Computed values

Crystal; Space group; Case; Method; Remark; Result; observed
Bi2SO5; Aem2, no. 39; -; r2SCAN+D3(BJ)-ATM; doubtful: it includes the strain energy of another functional's geometry; heat of formation -1.37 eV per atom; -
BiTaN2S; P-6m2, no. 187; neutral N vacancy defect (4-fold site), pure-element reservoirs, 30-atom supercell; SevenNet-l3i5 (machine-learned potential); -; E_f 0.14 eV; -
InAl3O6; R3, no. 146; neutral In vacancy defect, 40-atom supercell; PBEsol; -; "average outward relaxation of the first-neighbor shell around the defect 0.083 Å; maximum change in position of a host atom 0.244 Å"; -
hcp Ru; -; (10-10) facet, t_film = 14.0 Å; PBE; -; calculated electronic band gap 0.00 eV; bulk Ru (P63/mmc): band gap = 0 eV (a metal, no gap)